Calculated properties

[PBEsol] MgNi₈ (I4/mmm), AFM, alternating (001) planes: mean atomic volume = 10.9 Å^3/atom
[r2SCAN] Al₃C₂P₂V (P3̄m1) (remark: doubtful): lattice parameter c = 22.75 Å
[PBEsol] Co₂La₆Pd (P3̄1m): theoretical band gap = 0.00 eV
[r2SCAN] CuH₆Pb (R3̄m): mean atomic volume = 9.1 Å^3/atom
[PBEsol] BeCd₃S₂Se₂ (R3m): mean atomic volume = 23.6 Å^3/atom
[rVV10] C2H6Cd (P21/c): lowest optical phonon frequency at Γ (imaginary shown as negative) = 26.05 cm⁻¹
[HSE06+D3(BJ)] ErTeBr (Pmmn), on the lattice of ErSeBr: maximum site-projected spin moment = 2.960 μB
[r2SCAN] NbW3Se7Te (P3m1): DOS within ~0.4 eV of EF = 0.258 states/eV per atom
[r2SCAN+rVV10+SOC] CCl3F3Ge (C2/m), +3% uniaxial strain along [100]: theoretical band gap = 5.21 eV
[HSE06] KPrS₂ (R3̄m): maximum site-projected spin moment = 1.893 μB
[r2SCAN] GeI₂SeSr₄ (P2/m): length of lattice vector a = 8.006 Å, unit cell dimension b = 4.655 Å, lattice parameter c = 8.341 Å, crystal density = 4.267 g/cm^3, average distance from each atom to its closest neighbor = 3.183 Å, conventional-cell β = 108.8 degrees
[rSCAN] AsCuSeTe (R3̄m) (remark: doubtful: it includes the strain energy of another functional's geometry): ΔHf = 0.00 eV atom⁻¹
[r2SCAN+D3(BJ)] RhSeSO8 (Cm), at 8 GPa: reflectance at 589 nm = 13.80 %, RI at 589 nm = 2.153, imaginary part of the refractive index at 589 nm = 0.222, RI at 193 nm = 1.604, imaginary part of the refractive index at 193 nm = 0.777
[rVV10+U+SOC] L12 ErPt₃: total magnetic moment per atom = 0.72 Bohr magnetons per atom
[sX-LDA] ordered HgTe₀.₅S₀.₂₅Se₀.₂₅ (Cm): theoretical band gap = 0.00 eV
[LDA] Br₃IrTe₆ (R3̄c): mean atomic volume = 29.2 Å^3/atom
[LDA] NbC (Immm): theoretical band gap = 0.00 eV; vs experiment: NbC (phase not stated): band gap = 0 eV (a metal, no gap)
[r2SCAN] MgP₂Pb (I4̄2d), ε_[001] = +1.6%, uniaxial: onset energy of strong light absorption (abs. coeff. 10/μm) = 1.515 eV, reflectance at 589 nm = 35.51 %, RI at 589 nm = 3.138, imaginary part of the refractive index at 589 nm = 1.530, RI at 193 nm = 1.528, imaginary part of the refractive index at 193 nm = 2.170
[HSE06+BSE] AsHSr (R3m), (0001) in-plane biaxial strain of -0.75%: median photon energy hν for optical transitions = 3.912 eV
[HSE06] ordered In₀.₂₅Ga₀.₃₇₅Al₀.₃₇₅As (P3m1), P3m1 ordering, 0% unlike pairs: ΔHf = -0.48 eV atom⁻¹
[r2SCAN+rVV10] Ge₅SiV₂W (P1), ε_[010] = -3.6%, uniaxial: DOS within ~0.2 eV of EF = 0.469 states/eV per atom, energy relative to the unstrained structure = 18.57 meV/atom, uniaxial normal stress (compression negative) = -11.95 GPa
[PBEsol] CoNi3 (P-6m2): mean atomic volume = 10.4 Å^3/atom
[r2SCAN] Co5NiSn6 (Cmmm), on the lattice of Co5NiAl6: DOS within ~0.4 eV of EF = 0.566 states/eV per atom
[r2SCAN] MoTiV₄ (F4̄3m) (remark: doubtful: the average over energy may be far from the value at the Fermi level itself, and can even change the other way): DOS within ~0.2 eV of EF = 1.661 states/eV per atom
[PBEsol+DMFT] Co₆P₄Zr (P6̄m2): maximum long-time d-shell magnetic moment in the paramagnetic phase = 0.172 μB, maximum short-time (τ = 0) d-shell moment = 1.378 μB, mass enhancement m*/m = 1.379
[optB88-vdW] ordered Ag₂Cd₀.₅Hg₀.₅Br₄ (Amm2): theoretical minimum vertical band gap = 1.211 eV
[r2SCAN] BMg₂N₃Zn (P6₃/mmc): orientationally averaged effective hole mass (harmonic average) = 0.474 m_e
[rVV10] C₃H₅N₃O₄ (Cc), at 1.5 GPa (remark: without LO-TO splitting): highest phonon wavenumber at q = 0 (without LO–TO splitting) = 3262 cm⁻¹; vs experiment: C3H5N3O4 (Cc) at ambient pressure: highest zone-centre phonon = 3142 cm⁻¹ (infrared)
[r2SCAN] moganite (silica) (C2/c), (010) in-plane biaxial strain of -0.8%: length of lattice vector a = 13.70 Å, unit cell dimension b = 4.859 Å, lattice parameter c = 8.654 Å, crystal density = 2.671 g/cm^3, average distance from each atom to its closest neighbor = 1.611 Å, minimum first-shell coordination distance d_min of O = 1.610 Å; vs experiment: unstrained SiO2 (phase not stated): density = 2.65 g/cm³ (crystalline)
[PBEsol] Ag₂Al₄CuNi (P3m1): DOS within ~0.2 eV of EF = 0.202 states/eV per atom
[r2SCAN] ordered LaZnAl₀.₇₅In₀.₂₅ (Pm), ε_[100] = -1.5%, uniaxial: length of lattice vector a = 7.635 Å, unit cell dimension b = 4.706 Å, lattice parameter c = 7.857 Å, crystal density = 5.959 g/cm^3, average distance from each atom to its closest neighbor = 2.847 Å, minimum first-shell coordination distance d_min of In = 2.741 Å
[r2SCAN] Ge₂Pd (Cmce), ε_[001] = +4.5%, uniaxial: DOS within ~0.4 eV of EF = 0.353 states/eV per atom, energy relative to the unstrained structure = 12.78 meV/atom, uniaxial normal stress (compression negative) = 5.010 GPa